1. Ga2AuAgSr (Imm2, No. 44): DFT-r2SCAN formation energy from the elements -0.49 eV atom⁻¹
2. Ga2Ni3Ba (C2/m, No. 12): DFT-r2SCAN formation energy from the elements -0.30 eV atom⁻¹
3. Ga4Pd2Ba3 (P-6m2, No. 187): DFT-r2SCAN formation energy from the elements -0.58 eV atom⁻¹
4. Ag2Ca (Cmcm, No. 63): DFT-r2SCAN formation energy from the elements -0.25 eV atom⁻¹ [measured: Ag2Ca (KHg2 type, Imma): formation enthalpy = -72.31 kJ/mol (solution calorimetry)]